Simulation summary

At the r²SCAN level, Cu2ZrGeS4 [#8] shows a theoretical E_gap of 0.1 eV. At the HSE level, β-lutetium orthoborate shows a theoretical direct gap Eg^dir of 7.30 eV. According to r²SCAN, Zn4Si2O7(OH)2·H2O [#44] has an average volume per atom of 11 Å3/atom. Experimentally, it has a volume of 11.53 Å³/atom (diffraction). At the r2SCAN (on a learned potential's structures, which DFT didn't relax again where its forces were small, with any size correction from that potential's own relaxations) level, ZnBeAlF7 [#11] (ion: Zn, by: vacancy, directions: 1) shows a migration barrier for vacancy-mediated Zn diffusion of 0.13 eV. At the r²SCAN level, Nb2MoB6 [P6/mmm] (remark: the magnetic order is undecided) shows a largest site-resolved magnetic moment of 0.35 μB, a Js of 0.07 T, a magnitude of the spin polarization at the Fermi level of 6 % and an E(lowest non-FM order) − E(FM) of -2.7 meV per magnetic atom. According to an optimally tuned hybrid (PBE-based, with a spin-orbit correction), LaTeCl [Pmmn] has a theoretical difference between the minimum direct gap and the fundamental gap with the optimally tuned hybrid functional of 0.19 eV. According to VASP (PBEsol with hybrid band edges), MoS2, doped with 10^20.7 cm⁻³ Nb, grown at 1100 °C with anion share 0.9 (remark: in holes, at the solubility limit) has a log10 of the maximum achievable doping in cm⁻³ of 20.56. At the r²SCAN level, Sm3Y2Pd2Sb [I-42m] (remark: 4f moments left out) shows a magnetic moment of 0.0 μ_B/atom. At the r2SCAN+rVV10 level, 6R-plumbous iodide [#166] shows an average volume per atom of 43 Å3/atom. Experimentally, PbI2 (R-3m) has a volume of 41.84 Å³/atom (diffraction). At the r²SCAN level, Ra2BaZrO5 [#123] shows an average volume per atom of 19 Å3/atom. According to r²SCAN, the (101) surface of OsN2 [Pnnm] has an electron work function of 4.1 eV. At the r²SCAN level, Ca2YPd [#62] shows a density of 3.76 g/cm3, a cohesive energy of 3.48 eV/atom and a D(EF) of 0.817 per eV per atom. According to r2SCAN+rVV10, RaNiPdSi2 [Pbcm] has an average volume per atom of 22 Å3/atom. According to r²SCAN, V5Sb4 [I4/m] has a largest site-resolved magnetic moment of 1.86 μB, a Js of 0.36 T and a magnitude of the spin polarization at the Fermi level of 17 %. According to r2SCAN+rVV10, BaCu2Te2 [#139] has a magnetic moment of 0.0 μ_B/atom. At the r²SCAN level, NbGeSb [#129] shows an average volume per atom of 19 Å3/atom.